1. monoclinic ordered ZrTaSi₁.₅Ge₀.₅ [Pm]: PBE volume 17.3 Å³/atom
2. monoclinic ordered Sn₀.₅Ge₀.₅Se₀.₅S₀.₅ [Cm], 4:4 superlattice: PBEsol volume 23.4 Å³/atom
3. orthorhombic ordered Cd₀.₂₅Hg₀.₂₅Zn₀.₅Se₀.₅Te₀.₅ [Pmm2], 1:1 superlattice: PBEsol volume 28.0 Å³/atom
4. rhombohedral ordered Cd₀.₅Zn₀.₂₅Hg₀.₂₅S₀.₅Se₀.₅ [R3m], 2:2 superlattice: PBE volume 26.6 Å³/atom
5. orthorhombic PdPtFe₂ [Pmmm]: PBEsol volume 13.3 Å³/atom
6. tetragonal Pd₂SrAsSb [I4mm]: PBE volume 22.4 Å³/atom
7. AlGaAsP [Pmm2], 2 + 2 superlattice: r²SCAN volume 21.5 Å³/atom
8. ideal β-cristobalite GeO₂: rigid-ion Morse (force field) volume 20.8 Å³/atom [experimental value: GeO2 (P42/mnm): volume = 9.22 Å³/atom (diffraction)]
9. trigonal BAlAs₂ [P3m1]: PBEsol volume 18.0 Å³/atom
10. monoclinic Ga₃Al₃P₂As₂Sb₂ [Pm], 1:1 superlattice: PBEsol volume 23.9 Å³/atom
11. anti-Ruddlesden–Popper Ca₄As₂O: PBEsol volume 22.2 Å³/atom
12. tetragonal Hf₂CN [P4/mmm], 3:3 superlattice: PBE volume 12.1 Å³/atom
13. monoclinic ZrCl₄ [P2/c]: MACE-MPA-0+D3(BJ) (machine-learned potential) volume 28.4 Å³/atom [experimental value: volume = 27.82 Å³/atom (diffraction)]
14. orthorhombic InTaSeS [Pmm2], 3:3 superlattice: MACE-MPA-0 (machine-learned potential) volume 23.1 Å³/atom
15. tetragonal ordered In₀.₅Al₀.₂₅Ga₀.₂₅N [I-4], 3:3 superlattice: PBE volume 13.4 Å³/atom
16. kesterite-type SnZnCu₂Se₄: PBEsol volume 22.7 Å³/atom [experimental value: SnZnCu2Se4 (I-42m): volume = 22.93 Å³/atom (diffraction)]
17. rhombohedral MoSTe [R3m]: PET-OMat-S+D3(BJ) (machine-learned potential) volume 20.3 Å³/atom
18. orthorhombic SnZrSrBaO₆ [Pmm2], 2:2 superlattice: rigid-ion Morse (force field) volume 14.2 Å³/atom
19. tetragonal ordered Ru₂ZnSn₀.₅Ge₀.₅ [P4/mmm], 1:1 superlattice: BLYP volume 15.3 Å³/atom
20. 6R-TaS₂: PBE+D3(BJ) volume 18.4 Å³/atom [experimental value: TaS2 (Fmm2): volume = 35.06 Å³/atom (diffraction)]
21. rhombohedral In₂B₂N₂SbAs [R3m], 2:2 superlattice: PET-OMat-S (machine-learned potential) volume 16.5 Å³/atom
22. tetragonal ordered Cd₀.₅Zn₀.₅Se [P-4m2]: Stillinger-Weber (force field) volume 25.1 Å³/atom
23. hexagonal YGe₂ [P6/mmm]: r²SCAN volume 21.5 Å³/atom
24. hexagonal WS₂ [P6₃/mmc]: GFN1-xTB (tight binding) volume 17.1 Å³/atom [experimental value: volume = 17.68 Å³/atom (diffraction)]
25. trigonal ordered CsTaSe₁.₅S₁.₅ [P3m1], 2:2 superlattice: PET-OMat-S (machine-learned potential) volume 31.5 Å³/atom
26. Cd2ZnSeSTe [Pmm2], 1 + 1 superlattice: PBE volume 28.4 Å³/atom
27. monoclinic GaInAlP₃ [Pm], 1:1 superlattice: PBEsol volume 21.9 Å³/atom
28. rhombohedral Al₂NP [R3m]: MACE-MPA-0 (machine-learned potential) volume 15.2 Å³/atom
29. monoclinic ordered Al₀.₅Ga₀.₅P₀.₅As₀.₂₅Sb₀.₂₅ [C2], 1:1 superlattice: PBEsol volume 22.8 Å³/atom
30. trigonal ordered AlAs₀.₅P₀.₅ [P3m1], 1:1 superlattice: PBEsol volume 21.7 Å³/atom
31. tetragonal ordered GaSb₀.₅As₀.₅ [P-4m2], 3:3 superlattice: PET-OMAD-S (machine-learned potential) volume 25.5 Å³/atom
32. ZrSnS2Te2 [P3m1]: PBE+D3(BJ) volume 26.0 Å³/atom